PBE0 predicts that LiBaP in P-6m2, No. 187 has a calculated smallest direct gap of 2.059 eV.

As measured, unstrained La2O3 (P-3m1) has a highest zone-centre phonon of 408 cm⁻¹ (single crystal, Raman spectroscopy). GGA-PBE gives hexagonal La2O3 in P-3m1, No. 164 (+1% biaxial strain in the (0001) plane) (remark: without LO-TO splitting) a top optical phonon of 425 cm⁻¹.

PBE+D3(BJ) gives Ag2HgIn2S5 in P3m1, No. 156 a volume of 25.8 Å³ per atom.

DFT-LDA predicts that a 2D form of NbSe2 (+0.75% biaxial strain in its plane) has a mean distance to the nearest neighbour of 2.580 Å, a height between the outermost atoms of 3.314 Å, a shortest distance from Se to its first shell of neighbours of 2.580 Å and a longest distance from Se to its first shell of neighbours of 2.580 Å.

SevenNet-l3i5 (machine-learned potential) gives ZrIr4Al in F-43m, No. 216 a bulk modulus of 268 GPa.

GGA-PBE gives K2HgO2 in I4/mmm, No. 139 (-2% biaxial strain in the (110) plane) an energy relative to the unstrained cell of 5.140 meV/atom and a mean in-plane stress, positive in tension of -2.026 GPa.

As measured, unstrained InP (zincblende, F-43m) has a band gap of 1.42 eV (direct). WC predicts that InP (+1% biaxial strain in the (001) plane) has a calculated band gap of 0.18 eV.

PBE0 gives HgZnSeTe in R3m a calculated smallest direct gap of 0.771 eV.

r2SCAN+D4 gives InAlO3 in R3c, No. 161 (+2% biaxial strain in the (0001) plane, other dimensions held) a calculated band gap of 2.64 eV.

GFN1-xTB (tight binding) predicts that PbSi5N8 in R-3m, No. 166 has a volume of 9.8 Å³ per atom.

PET-OMat-S (machine-learned potential) gives L12 PdCu3 in Pm-3m, No. 221 (-2% biaxial strain in the (001) plane) a lowest optical phonon at the zone centre (negative if imaginary) of 136.4 cm⁻¹.

PET-OMat-S (machine-learned potential) predicts that stannite-type Cu2ZnGeTe4 (+1.6% biaxial strain in the (001) plane) has an energy relative to the unstrained cell of 2.637 meV/atom and a mean in-plane stress, positive in tension of 0.908 GPa.

GGA-PBE gives Au2PbPSb in Amm2, No. 38 (+2.4% uniaxial strain along [010]) a density of states within about 0.2 eV of the Fermi level of 0.349 states/eV per atom.

SevenNet-0 (machine-learned potential) predicts that PtPd2 in I4/mmm, No. 139 (+2% uniaxial strain along [100]) has a volume of 15.6 Å³ per atom.

GGA-PBEsol gives HfZr2N3 in P-3m1 an energy of formation of -1.97 eV per atom.

GGA-PBEsol predicts that Hg3Cd4SeTe6 in Cm has an energy of formation of -0.29 eV per atom.

MACE-MPA-0 (machine-learned potential) predicts that TiSi6C7 in R3m (-1.5% biaxial strain in the (0001) plane) has an energy relative to the unstrained cell of 7.649 meV/atom and a mean in-plane stress, positive in tension of -7.550 GPa.

SevenNet-0 (machine-learned potential) predicts that MgZnSn2O6 in R3, No. 146 has a bulk modulus of 143 GPa.

rigid-ion Morse (force field) predicts that CaSrZr2O6 in Amm2, No. 38 has a volume of 14.3 Å³ per atom.

When unstrained BAs (zinc blende, F-43m) is measured, the highest zone-centre phonon is 697.7 cm⁻¹ (single crystal, Raman spectroscopy). DFT-LDA gives BAs in P6_3/mmc, No. 194 (-1% biaxial strain in the (0001) plane) (remark: without LO-TO splitting) a top optical phonon of 881 cm⁻¹.

RPBE predicts that Ca2TiSnO6 in Amm2 (remark: doubtful: it includes the strain energy of another functional's geometry) has an energy of formation of -2.45 eV per atom.

WC gives Cs4HFCl2 in Cmmm a volume of 30.7 Å³ per atom.

GGA-PBE gives MgCd5S3Se3 in P3m1, No. 156 (-1% biaxial strain in the (0001) plane) an energy relative to the unstrained cell of 1.672 meV/atom and a mean in-plane stress, positive in tension of -0.847 GPa.

WC gives CoNiO4 in R-3m, No. 166 a density of states within about 0.2 eV of the Fermi level of 0.400 states/eV per atom, a spin polarisation near the Fermi level of -66.88 % and a largest spin moment on one atom of 0.741 μB.

PET-MAD-S 1.6 (machine-learned potential) gives TaSiC2 in R3m a shear modulus (Hill average) of 107.2 GPa, a Young's modulus (Hill average) of 274.3 GPa, an elastic constant C11 of 370.7 GPa, an elastic constant C12 of 91.30 GPa, an elastic constant C13 of 134.1 GPa and an elastic constant C33 of 413.0 GPa.

GGA-PBE gives Mo2PtAg in Pmm2, No. 25 (-1% uniaxial strain along [001]) a lattice constant a of 2.752 Å, a lattice constant b of 4.571 Å, a lattice constant c of 5.004 Å, a density of 13.05 g/cm³, a mean distance to the nearest neighbour of 2.750 Å and a shortest distance from Pt to its first shell of neighbours of 2.752 Å.

GGA-PBE predicts that GaAl2As3 in P3m1, No. 156 (remark: without LO-TO splitting) has a top optical phonon of 360 cm⁻¹.

GGA-PBEsol gives a 2D form of Zn2PCl a mean distance to the nearest neighbour of 2.322 Å, a height between the outermost atoms of 3.425 Å, a lattice constant a of 3.925 Å and a mean distance from the Cl site to its 3 nearest neighbours of 2.526 Å.

GGA-PBEsol gives zinc-blende GaN in F-43m, No. 216 (-2.4% biaxial strain in the (110) plane) an energy relative to the unstrained cell of 17.23 meV/atom and a mean in-plane stress, positive in tension of -10.18 GPa.

DFT-LDA gives HAsTe3 in R-3, No. 148 (at 2 GPa) a density of states within about 0.2 eV of the Fermi level of 0.446 states/eV per atom.

LDA+SOC predicts that a 2D form of Sn3Ge5S4Se4 (+2% biaxial strain in its plane) (remark: doubtful) has an ionization potential of 5.04 eV.

GGA-PBE predicts that WNb2 in P-3m1, No. 164 (-0.5% biaxial strain in the (0001) plane) has a lattice constant a of 4.578 Å, a lattice constant c of 2.853 Å, a density of 11.85 g/cm³, a mean distance to the nearest neighbour of 2.809 Å, a shortest distance from Nb to its first shell of neighbours of 2.809 Å and a longest distance from Nb to its first shell of neighbours of 2.853 Å.